PBEsol run on GaAlBN3 (#156), at 10 GPa finished: lattice constant a = 2.918 Å, lattice constant c = 7.227 Å, density = 4.659 g/cm³, mean distance to the nearest neighbour = 1.712 Å, shortest distance from N to its first shell of neighbours = 1.502 Å, longest distance from N to its first shell of neighbours = 1.908 Å
PBE run on RuPd2NiGe2 (P-4m2), +0.5% biaxial strain in the (001) plane finished: density of states within about 0.2 eV of the Fermi level = 0.757 states/eV per atom
revTPSS run on ZrBeSi (#194), +1.5% biaxial strain in the (10-10) plane finished: volume = 14.7 Å³/atom
PBE run on fluorite MgF2 (Fm-3m) finished: volume = 10.4 Å³/atom; vs lab value: MgF2 (P42/mnm): volume 10.73 Å³/atom (diffraction)